According to revPBE, diamond cubic elemental silicon has a lattice constant a of 5.493 Å. Experimentally, Si (Fd-3m) has a = 5.4 Å (diamond). At the revPBE level, YB4 (yttrium tetraboride) (space group P4/mbm) shows a volume of 10 Å³ per atom. As measured, it has a volume of 10.16 Å³/atom (diffraction). According to DD-RSH-CAM with spin-orbit coupling, NbBr5 (niobium(V) bromide) (space group P-1) (r2SCAN+rVV10 optimized structure) has a theoretical band gap of 3.1 eV. When NbBr5 (phase not stated) is measured, the band gap is 2.0 eV. According to B3LYP, Cu2NiSn (space group Fm-3m) has a lattice constant a of 6.146 Å. Experiment gives it a = 5.964 Å (diffraction). According to DFT-PBE, Cs3Nb2AsSe11 (space group Cc) has an energy of formation of -0.8 eV per atom. According to DFT-PBEsol, anglesite (plumbous sulfate) (remark: of the electrons alone, at long wavelengths) has a refractive index of 1.96 and a birefringence of 0.0221. Measurements on it find a refractive index of 1.88 (at 589 nm) and a size of the birefringence of 0.017 (anglesite, single crystal, at 589 nm). According to DFT (LDA), CsYHgSe3 (space group Cmcm) has a lattice constant a of 4.158 Å, a lattice constant b of 15.481 Å and a lattice constant c of 10.794 Å. In the lab, it shows a = 4.223, b = 15.839, c = 10.997 Å (153 K, diffraction, on the paper's own axes). According to G₀W₀@PBE, Bi7O5F11 (space group C2) (structure relaxed at the r²SCAN level) has a theoretical least direct gap of 5.74 eV. Experiment gives it a band gap of 4.05 eV (UV-vis diffuse reflectance). According to r2SCANh, BaTiSi3O9 (space group P-6c2) has a volume of 13 Å³ per atom. In experiments on it, the volume is 13.31 Å³/atom (diffraction). According to BEEF-vdW, chalcopyrite lithium indium ditelluride has an energy of formation of -0.6 eV per atom. According to PBE+D3, sanmartinite (zinc tungsten oxide) has a volume of 11 Å³ per atom. Experiment gives it a volume of 11.07 Å³/atom (293 K, diffraction). According to DFT-HSE06, lanthanum iron oxide perovskite (space group Pnma) has a theoretical band gap of 3.6 eV. According to HSEsol, Ni2MnGa (space group Fm-3m) has a lattice constant a of 5.794 Å. In experiments on it, a = 5.825 Å (cubic L2_1 Heusler austenite, powder, neutron diffraction). At the DFT-PBEsol level, CdI2-type magnesium diiodide (space group P-3m1) shows a volume of 35 Å³ per atom. When it is measured, the volume is 34.18 Å³/atom (150 K, diffraction). According to DFT-PBEsol, PdTe2 (palladium ditelluride) (space group P-3m1) has a volume of 24 Å³ per atom. Experiment gives it a volume of 23.90 Å³/atom (113 K, diffraction). According to r2SCAN-L, defect chalcopyrite mercury gallium sulfide has a theoretical band gap of 1.8 eV. In experiments on it, the band gap is 2.79 eV (thiogallate, 300 K, indirect, optical).